First-principles data

At the r²SCAN level, As3 Ga1 In2(11-20) (P3m1, trigonal) (4.2 Å thick layer) (remark: doubtful: it includes the strain energy of another functional's geometry) shows a surface energy per unit area of 0.46 J/m².
At the DFT-LDA level, orthorhombic Cu2GeSe3 (Imm2, orthorhombic) shows a near-Fermi-level density of states (DOS, window half-width ≈ 0.2 eV) of 0.180 states/eV per atom.
At the MACE-MPA-0 (machine-learned potential) level, Hf1 O8 Ti1 V1 W1 (Pm, monoclinic) shows a compression modulus of 108 GPa.
At the GGA-PBE level, TiWV2Ge8 (C222) shows an average distance d_avg from W to the 10 nearest atoms of 2.763 angstrom.
At the MACE-MPA-0 (machine-learned potential) level, Pb5SSe2Te2 (R3m) shows an elastic stiffness c44 of 31.25 GPa.
At the GGA-PBE level, a Zn atom occupying a B lattice site (next to 3 As and 1 Sb) in B2AsSb (R3m) (on 1 of 14 sublattice sites) (remark: doubtful: the k-points may have missed a band edge, or a crossing of bands) shows a computed largest energy gap near the Fermi level of 0.967 eV and a computed HOMO-LUMO energy gap ΔE_HL of 0.000 eV.
According to GGA-PBEsol, the point defect V_Si⁰ (site 3 of 5) in Ge5 Pb2 Si5 (P3m1, trigonal) (periodic cell with 36 atoms) has an average outward displacement of the defect's nearest neighbors of -0.436 angstrom and a maximum host-atom displacement of 1.421 angstrom.
According to r²SCAN, IrO2 (P42/mnm) has a volume per atom of 10.6 Å³ per atom. Measurements on IrO2 (P42/mnm) find a volume of 10.68 Å³/atom (diffraction).
According to GGA-PBEsol, the (11-20) surface of Ga2Al3P2As3 (R3m) (7.9 Å film) has an electron affinity (EA) of 4.30 eV.
According to r²SCAN+rVV10, As1 P1 Sn1 Zn1(010) (Cc, monoclinic) (12.2 Å thick layer) has a surface energy per unit area of 0.86 J/m².
At the PBE+D3(BJ) level, S11 Sb8 Se1 (Pm, monoclinic) shows a nearest-neighbor distance averaged over Se atoms of 2.714 angstrom and a nearest-neighbor distance averaged over S atoms of 2.547 angstrom.
At the DFT-LDA level, an isolated sheet of S2 W1 shows an ionisation energy of 6.07 eV.
According to PBE0@PBE, Si1 Te2(110) (I-42d, tetragonal) (6.7 Å thick layer) has a computed E_g of 2.26 eV.
At the r²SCAN level, C1 Ge1 Sn2 (P-4m2, tetragonal) shows a near-Fermi-level density of states (DOS, window half-width ≈ 0.4 eV) of 0.148 states/eV per atom.
According to MACE-MPA-0 (machine-learned potential), YSc2AlN4 (Pmmm) has a volume per atom of 11.7 Å³ per atom.
At the revPBE level, Cd1 Mg2 O3(10-10) (P-3m1, trigonal) (5.3 Å thick layer) (remark: doubtful: it includes the strain energy of another functional's geometry) shows a surface energy per unit area of 2.06 J/m².
At the DFT-LDA level, an isolated sheet of Mo1 S2 Te2 W1 (Pm, monoclinic) (number of layers: 2) shows a near-Fermi-level density of states (DOS, window half-width ≈ 0.2 eV) of 0.351 states/eV per atom.
According to DFT-LDA, Al2 In1 Mg1 Si2(100) (Pmn2_1, orthorhombic) (7.9 Å thick layer) has a near-Fermi-level density of states (DOS, window half-width ≈ 0.2 eV) of 0.428 states/eV per atom.
At the PW91 level, a neutral O vacancy (next to 2 Mg and 4 Zn) in MgZn3O4 (Pm-3m) (32-atom cell, from the pure elements) (remark: doubtful: it includes the strain energy of another functional's geometry) shows an E_form of 4.61 eV.
According to MS2, Li2 Nb1 O6 Ta1 (R-3, rhombohedral) (remark: doubtful) has a reciprocal of the direction-averaged inverse hole effective mass of 1.786 m_e.
At the r²SCAN level, Au7 Cs2 Rb2 Sn2 (R3m, rhombohedral) shows a near-Fermi-level density of states (DOS, window half-width ≈ 0.4 eV) of 0.251 states/eV per atom and a formation energy referenced to the R-3m phases of Cs4Au7Sn2 and Rb4Au7Sn2 of 0.649 meV atom⁻¹.
According to BLYP, the (001) surface of B20 MnSi (P213) (4.5 Å film) has a vacuum work function of 3.83 eV.
At the GGA-PBE level, the (010) surface of HfZrTiN3 (Imm2) (8.9 Å film) shows a vacuum work function of 2.04 eV.
According to MACE-MPA-0 (machine-learned potential), C1 Mg1 S1 Sn1(11-20) (R3m, rhombohedral) (3.8 Å thick layer) has a surface energy per unit area of 0.44 J/m².
At the PET-MAD-S 1.6 (machine-learned potential) level, bcc K shows a volume per atom of 75.4 Å³ per atom. As measured, it has a volume of 72.23 Å³/atom (78 K, diffraction).
According to GGA-PBEsol, the (11-20) surface of CuZnO2 (P3m1) (6.4 Å film) has a computed E_g of 0.00 eV.
At the HSEsol level, Ge3 O8 Ti1 (P3m1, trigonal) shows a computed E_g of 5.09 eV.
At the GGA-PBE level, C3 Nb1 Ta1 Ti1(010) (Imm2, orthorhombic) (8.8 Å thick layer) shows a computed E_g of 0.00 eV.
At the GGA-PBE level, Ge1 Si1(100) (Pmma, orthorhombic) (H-terminated 4.0 Å slab) shows a surface energy γ relative to the bulk crystal and gas-phase H2 of 0.221 J/m².
At the r²SCAN level, half-Heusler ZrCoBi shows a computed largest energy gap near the Fermi level of 1.134 eV and a computed HOMO-LUMO energy gap ΔE_HL of 1.134 eV.
At the GGA-PBE level, C6 Hf1 Si3 Ti2 (P31m, trigonal) shows a volume per atom of 12.2 Å³ per atom.
According to PET-OMat-S (machine-learned potential), RbYCdAs2 (Cmc21) has a compression modulus of 39 GPa.